DFT results

HfSiCSn (R3m) was studied in PET-OMat-S (machine-learned potential), where its V/N equals 18.9 A^3/atom.
Within DFT-HSE06, AgMg₃Zn₂ intermetallic (Amm2) is found to have a V/N of 18.2 A^3/atom.
NbPSe (Immm) was studied in BEEF-vdW, where its V/N equals 17.8 A^3/atom. As measured, it has a volume of 17.15 Å³/atom (diffraction).
ordered Si₀.₅Ge₀.₅O₂ (I4̄m2) was studied in PBEsol+D3(BJ), where its V/N equals 9.6 A^3/atom.
LaYBi intermetallic (P4/nmm) was studied in DFT-PBEsol, where its V/N equals 31.4 A^3/atom.
Ge₄SSeTe₂ (R3̄m) was studied in DFT-r2SCAN, where its V/N equals 23.7 A^3/atom.
GaB₂P₃ (P3m1) was studied in DFT-PBEsol, where its V/N equals 14.1 A^3/atom.
Within DFT-HSE06, Nb3W5 (Pmm2) is found to have a V/N of 16.7 A^3/atom.
CoIrAg intermetallic (I4mm) was studied in DFT-PBEsol, where its V/N equals 13.8 A^3/atom.
Zn₃Be₂Se₄Te (R3m) was studied in SevenNet-0 (machine-learned potential), where its V/N equals 22.2 A^3/atom.
Within DFT-r2SCAN, gold gallium oxide (AuGaO₂) (R3̄m) (at 5 GPa) is found to have a V/N of 11.7 A^3/atom.
HfTiZnIn intermetallic (P4mm) (+1.2% biaxial strain in the (001) plane) was studied in MS-B86bl, where its V/N equals 18.4 A^3/atom.